DFT results

Crystal; Space group; System; Functional; Remark; Result; experiment
CrFeO3; R32; +0.75% biaxial strain in the (11-20) plane; DFT-PBE; -; "largest local magnetic moment (spin contribution) 3.470 Bohr magnetons; strain energy per atom 0.999 meV per atom; mean in-plane stress σ∥ (positive = tensile) 2.300 GPa"; -
MnNi7O12; Im-3; -; DFT-r2SCAN; -; largest local magnetic moment (spin contribution) 4.600 Bohr magnetons; -
CuCrO2; C2/m; -; LAK; -; largest local magnetic moment (spin contribution) 2.823 Bohr magnetons; CuCrO2 (R-3m): ordered moment = 2.8 μB (single crystal, for Cr, 5 K, neutron diffraction)
CrMn2Te3; C2/m; -; DFT-HSE06; -; largest local magnetic moment (spin contribution) 4.333 Bohr magnetons; -
Ca2Fe2GeO7; P-421m; -; DFT-r2SCAN; -; largest local magnetic moment (spin contribution) 3.950 Bohr magnetons; -
FeZn2Al3; R-3c; -; DFT-PBE; -; largest local magnetic moment (spin contribution) 0.670 Bohr magnetons; -
Rb2CoSe2O6; C2/m; -; PBE+U; -; largest local magnetic moment (spin contribution) 2.740 Bohr magnetons; -
V2WTiO8; Pm; -; DFT-PBE; doubtful; largest local magnetic moment (spin contribution) 1.546 Bohr magnetons; -
Ti2Cl3I3; Amm2; -; HSE03; -; largest local magnetic moment (spin contribution) 0.000 Bohr magnetons; -
Sr2FeGaF9; P21; -; PBE+U; -; largest local magnetic moment (spin contribution) 3.770 Bohr magnetons; -
manganous sulfide; I-4m2; +1% isotropic strain within the (001) plane; r²SCAN+rVV10; -; largest local magnetic moment (spin contribution) 4.254 Bohr magnetons; unstrained MnS (α, Fm-3m): ordered moment = 5 μB (for Mn, 4.2 K)
zinc chromite; I41/amd; -; PBEsol+U; -; largest local magnetic moment (spin contribution) 2.772 Bohr magnetons; -
CdCoO2; Cmmm; -; DFT-PBEsol; -; largest local magnetic moment (spin contribution) 2.454 Bohr magnetons; -
Ta2Co2O6F; Fd-3m; -; DFT-r2SCAN; -; largest local magnetic moment (spin contribution) 2.650 Bohr magnetons; -
CeAg2Ge2; I4/mmm; -; DFT-r2SCAN; -; largest local magnetic moment (spin contribution) 0.905 Bohr magnetons; ordered moment = 1.23 μB (for Ce, roughly, in an amplitude-modulated spin-density wave, at 1.5 K, by neutron diffraction, on a single crystal)
La3Ni2CuZn12; P-62m; -; DFT-PBE; -; largest local magnetic moment (spin contribution) 0.000 Bohr magnetons; -
LaBiFe2O6; R3; -; DFT-r2SCAN; -; largest local magnetic moment (spin contribution) 3.926 Bohr magnetons; -
Pr2Ta2O9; C2/m; -; DFT-PBEsol; -; largest local magnetic moment (spin contribution) 1.145 Bohr magnetons; -
MgMnOSe; Pm; +2% biaxial strain in the (010) plane; DFT-PBEsol; -; largest local magnetic moment (spin contribution) 4.071 Bohr magnetons; -
Sr2Cr3O8; C2/m; -; PBE+U; -; largest local magnetic moment (spin contribution) 2.230 Bohr magnetons; -
BaSrNiWO6; F-43m; [001] axis strained by +1.6%, remaining dimensions unchanged; DFT-PBEsol; -; "largest local magnetic moment (spin contribution) 1.581 Bohr magnetons; strain energy per atom 2.058 meV per atom; σ_uniaxial (tensile > 0) 3.584 GPa"; -
Na3MnCPO7; P21/m; ε_[001] = +1%, uniaxial; DFT-PBEsol; -; "largest local magnetic moment (spin contribution) 4.475 Bohr magnetons; strain energy per atom 0.347 meV per atom; σ_uniaxial (tensile > 0) 1.000 GPa"; -
SnNiSbF7; Cmcm; -; DFT-r2SCAN; -; largest local magnetic moment (spin contribution) 1.720 Bohr magnetons; -
manganese(IV) oxide; P42nm; [110] axis strained by +1%, remaining dimensions unchanged; DFT-PBE; -; "largest local magnetic moment (spin contribution) 2.222 Bohr magnetons; strain energy per atom 1.314 meV per atom; σ_uniaxial (tensile > 0) 4.396 GPa"; unstrained MnO2 (P42/mnm): ordered moment = 2.34 μB (for Mn)